| Compound | Space group | Case | Functional | Calculated bandgap energy [eV] | expt. |
|---|---|---|---|---|---|
| V4GaS8 | F-43m | - | PBEsol | 0.00 | band gap = 0.26 eV (cubic lacunar spinel, single crystal, 300 K, infrared reflectivity) |
| ordered AlP0.75As0.25 | I-42m | -0.5% biaxial strain in the (001) plane | HSE06@PBE | 2.05 | - |
| YSc2Al2N5 | R3m | - | HSEsol | 1.29 | - |
| ordered Cd0.5Zn0.5Se | P-4m2 | - | PW91 | 0.68 | Cd0.5Zn0.5Se (alloy, F-43m): band gap = 2.1 eV (experimental value quoted from Adachi's 2009 compilation) |